crystal	space group	system	method	remark	result	experiment
ordered BaMgSi$_{0.5}$Ge$_{0.5}$	Pmc2$_1$, no. 26	-	r2SCAN meta-GGA	-	volume 28.1 Å³ per atom	-
TiRuAl$_5$	P4/mmm, no. 123	under biaxial strain of -1% in the (001) plane	DFT (PBEsol)	-	density of states within about 0.2 eV of the Fermi level 0.400 states/eV per atom; energy relative to the unstrained cell 2.184 meV/atom; mean in-plane stress, positive in tension -2.178 GPa	-
CaMgPH	R$\bar{3}$m, no. 166	under biaxial strain of -1% in the (0001) plane	r2SCAN meta-GGA	-	hole mass (harmonic mean over directions) 0.426 m_e; energy relative to the unstrained cell 1.736 meV/atom; mean in-plane stress, positive in tension -1.413 GPa	-
nickel dioxide	I4$_1$/amd, no. 141	-	DFT-LDA	-	density of states within about 0.2 eV of the Fermi level 0.756 states/eV per atom	-
YTiTa$_2$O$_8$	P2, no. 3	-	SevenNet-0 (machine-learned potential)	without LO-TO splitting	highest zone-center phonon 701 cm⁻¹	-
ZnAlSbSe	R3m, no. 160	-	r2SCAN+SOC	-	formation energy -0.53 eV per atom	-
Zr$_2$MnRh	Immm, no. 71	-	r2SCAN meta-GGA	-	density 8.385 g/cm³; mean distance to the nearest neighbour 2.776 Å; lattice constant a 6.448 Å; lattice constant b 6.482 Å; lattice constant c 12.90 Å	-
CuNi5Al2	I4/mmm	-	r2SCAN+rVV10	-	density of states within about 0.2 eV of the Fermi level 0.715 states/eV per atom	-
BaSrRhH$_5$	Imm2, no. 44	-	MS2	-	electron effective mass 0.71 electron masses	-
ordered In$_{0.8}$Al$_{0.2}$P	I$\bar{4}$m2, no. 119	-	r2SCAN meta-GGA	-	lattice constant a 4.109 Å; lattice constant c 29.11 Å; density 4.333 g/cm³; mean distance to the nearest neighbour 2.503 Å	-
β-manganese dioxide	P4$_2$/mnm, no. 136	-	HSE06 hybrid DFT	-	calculated band gap 1.81 eV	band gap 0.25 eV (pyrolusite)
YPd$_2$Al$_3$	P6/mmm, no. 191	-	DFT (PBEsol)	-	volume 17.2 Å³ per atom	-
YIrFeB$_2$	I$\bar{4}$m2, no. 119	-	MACE-MPA-0 (machine-learned potential)	-	elastic constant C44 75.21 GPa; Poisson's ratio (Hill average) 0.196; longitudinal speed of sound in a polycrystal 5.100 km/s; transverse speed of sound in a polycrystal 3.136 km/s; elastic Debye temperature 433.8 K	-
Ir$_7$Ni	Fm$\bar{3}$m, no. 225	uniaxially strained by +3% along [110]	DFT (PBEsol)	-	density 20.88 g/cm³; mean distance to the nearest neighbour 2.682 Å; shortest distance from Ni to its first shell of neighbours 2.682 Å; longest distance from Ni to its first shell of neighbours 2.770 Å; mean transverse strain -0.733 %	-
Zn$_3$Al$_4$Ga	R$\bar{3}$m, no. 166	shear strain of +1.2% between the [1$\bar{1}$00] and [11$\bar{2}$0] directions	HSE06 hybrid DFT	-	calculated band gap 0.00 eV	-
TiAg$_2$Al	Fm$\bar{3}$m, no. 225	-	SOGGA	-	bulk modulus 134 GPa	-
HgZn$_6$S$_7$	R3m, no. 160	-	r2SCAN meta-GGA	-	calculated band gap 1.38 eV	-
Gd$_2$Co$_2$B$_3$C	P1, no. 1	-	r2SCAN meta-GGA	-	volume 13.3 Å³ per atom	-
Fe3PtNi12	P4/mmm	-	EAM (force field)	-	lowest optical phonon at the zone centre (negative if imaginary) 73.73 cm⁻¹	-
C$_2$Cl$_{16}$Si$_6$	P$\bar{1}$, no. 2	at 4.5 GPa	MS-PBEl	-	calculated band gap 4.87 eV	-
Ge$_3$SeTe$_2$	Pmmn, no. 59	-	TPSS	doubtful: it includes the strain energy of another functional's geometry	formation energy -0.14 eV per atom	-
TiSn$_3$O$_8$	Immm, no. 71	-	DD-PBE0	-	calculated smallest direct gap 3.985 eV	-
In2MgSSeTe2	No. 1	P1 atomic arrangement with 50% mixed pairs	r2SCAN+SOC	doubtful: it includes the strain energy of another functional's geometry	energy relative to the P1 order with 67% unlike pairs 15.50 meV/atom	-
Sr$_2$Ca$_2$Sb$_2$Se	I4/mmm, no. 139	-	DFT (PBEsol)	-	volume 33.8 Å³ per atom	-
ZrSeTe	P3m1, no. 156	under biaxial strain of +1.2% in the (0001) plane	HSE06 hybrid DFT	-	density of states within about 0.2 eV of the Fermi level 0.124 states/eV per atom	-
FeIr$_2$Al$_3$	P4/mmm, no. 123	-	DFT (PBEsol)	doubtful: the average over energy may be far from the value at the Fermi level itself, and can even change the other way	density of states within about 0.2 eV of the Fermi level 0.524 states/eV per atom	-
NbVBr$_6$	Fm$\bar{3}$m, no. 225	-	TM	-	magnetic moment 0.25 μB per atom	-
Cd$_3$Mg$_3$Se$_2$Te$_4$	Cm, no. 8	-	HSE06 hybrid DFT	-	calculated smallest direct gap 2.226 eV	-
tetragonal lead(II) oxide	-	-	optB86b-vdW	-	calculated smallest direct gap 2.136 eV	smallest direct gap 2.84 eV (300 K, optical absorption)
WPd$_6$Au$_2$	C2/m, no. 12	-	WC	-	calculated band gap 0.00 eV	-
In$_7$PAs$_4$Sb$_2$	R3m, no. 160	under biaxial strain of +4.5% in the (10$\bar{1}$0) plane	r2SCAN meta-GGA	-	calculated band gap 0.00 eV	-
FePt$_4$PdSb	P4/mmm, no. 123	-	DFT (PBEsol)	-	density of states within about 0.4 eV of the Fermi level 0.602 states/eV per atom; largest spin moment on one atom 3.294 μB	-